Calculated properties

We ran SCAN+rVV10 on AlIn5P3Sb3 (space group P3m1) and found that its volume is 29 Å³ per atom.
We ran optPBE-vdW on Sn3Sr4Si (space group Pmm2) and found that its density of states within about 0.2 eV of the Fermi level is 0.423 states/eV per atom.
We ran HSE06 on BaC2 (space group C2/c) and found that its computed smallest direct gap is 3.384 eV.
We ran PBEsol on MgNdPO (space group R-3m) ((11-20) biaxial strain, ε = -0.8%) and found that its volume is 18 Å³ per atom.
When Ta7Ni (space group Pm-3) is calculated with PBEsol, the volume is 17 Å³ per atom.
When SnZr2SSe5 (space group Cm) ((001) biaxial strain, ε = +1.6%) is calculated with r2SCANh, the computed band gap is 0.5 eV.
We ran B3PW91 on alpha-Y2Si2O7 (uniaxial strain ε = -0.5% along [001]) and found that its computed band gap is 6.8 eV.
When rhombohedral graphite (C) (space group R-3m) (-1.5% uniaxial strain along [11-20]) is calculated with LDA, the energy relative to the unstrained cell is 7.593 meV/atom and the uniaxial stress, positive in tension is -16.95 GPa.
When SrYMg4Co2 (space group Amm2) (on the lattice of SrYMg4Pt2) is calculated with PBEsol, the net moment is 0.0 μB per atom.
We ran SevenNet-0+D3(BJ) (machine-learned potential) on CO2 (space group P42/mnm) (at p = 4 GPa) and found that its bulk modulus is 30 GPa. Measurements on CO2 (Pa-3) at ambient pressure find a bulk modulus of 6.35 GPa (150 K, adiabatic).
When MnFe5Ni (space group R3m) is calculated with MACE-MPA-0 (machine-learned potential), the energy of formation is 0.1 eV per atom.
We ran HSE06+D3 on TiS2Br2 (space group C2/m) and found that its density is 3.671 g/cm³, its mean distance to the nearest neighbour is 2.319 Å, its lattice constant a is 6.560 Å, its lattice constant b is 11.45 Å, its lattice constant c is 7.056 Å and its β of the conventional cell is 111.9 °.
When Mn3Cu3Se8 (space group R-3m) (spins parallel) is calculated with LDA, the largest spin moment on one atom is 2.225 μB.
We ran HSE06 on MnB (space group Cmcm) ((010) biaxial strain, ε = -0.8%) and found that its net moment is 1.2 μB per atom. Experiment gives unstrained MnB (Cmcm) a saturation moment per atom of 0.77 μB (10 K, vibrating-sample magnetometry).
When Al6Pt2CoRu (space group P3m1) is calculated with r2SCAN, the elastic constant C33 is 295.1 GPa, the elastic constant C44 is 72.34 GPa, the Poisson's ratio (Hill average) is 0.304, the longitudinal speed of sound in a polycrystal is 5.764 km/s, the transverse speed of sound in a polycrystal is 3.061 km/s and the elastic Debye temperature is 411.6 K.
We ran LDA on MnZrO3 (space group R3c) (remark: doubtful) and found that its hole mass (harmonic mean over directions) is 6.124 m_e.